Simulation summary

DFT-PBEsol predicts that willemite-II silicon nitride (I-43d, no. 220) has a lowest optical phonon frequency at Γ (imaginary shown as negative) of 273.0 cm⁻¹.
As measured, Mg0.25Zn0.75O (alloy, wurtzite, P63mc) has a band gap of 3.8 eV (film, 300 K, optical absorption). DFT-r2SCAN gives MgZn3O4 (P3m1) (+2.4% biaxial strain in the (11-20) plane) a calculated smallest direct gap of 1.542 eV.